DFT results

- PbS<sub>3</sub>SeZn<sub>2</sub> [Cm, monoclinic], at the lattice parameters of Zn<sub>2</sub>SnSeS<sub>3</sub>: HSE06 hybrid DFT calculated E<sub>gap</sub> 1.51 eV
- AuLuPtRh [Pmmm, orthorhombic]: HISS calculated E<sub>gap</sub> 0.00 eV
- Ta3Nb3Ir2 [R32]: HSEsol+SOC calculated E<sub>gap</sub> 0.00 eV
- Au3Rb2KCs3Cl3 [Cm]: CAM-B3LYP calculated E<sub>gap</sub> 5.77 eV
- SbSc<sub>2</sub>Se [P4/mmm, tetragonal]: WC calculated E<sub>gap</sub> 0.00 eV
- CdCu<sub>2</sub>SnTe<sub>4</sub> [I-42m, tetragonal], +0.8% [001] uniaxial strain: revPBE0 calculated E<sub>gap</sub> 1.36 eV
- SrSnO<sub>3</sub> (strontium tin oxide) [Cmcm, orthorhombic], +0.8% [100] uniaxial strain: DFT-LDA calculated E<sub>gap</sub> 2.30 eV; vs measured: unstrained SrSnO3 (Pnma): band gap = 4.0 eV (approximate value)
- Au<sub>2</sub>Ga<sub>2</sub>HfIr<sub>2</sub>Ti [P-4m2, tetragonal]: HSE06 hybrid DFT calculated E<sub>gap</sub> 0.00 eV
- OsO4 [I-42m], at 4 GPa: r2SCAN+rVV10+SOC calculated E<sub>gap</sub> 3.26 eV
- MoO<sub>3</sub> (molybdic oxide) [R-3c, rhombohedral]: LDA (VWN) calculated E<sub>gap</sub> 0.39 eV; vs measured: MoO3 (orthorhombic alpha-MoO3, Pnma): band gap = 3.2 eV
- N<sub>2</sub>ScTa [R3m, rhombohedral]: r2SCAN meta-GGA calculated E<sub>gap</sub> 0.00 eV
- Ge<sub>7</sub>Si [P-4m2, tetragonal], under 8 GPa pressure: HSE06 hybrid DFT calculated E<sub>gap</sub> 0.83 eV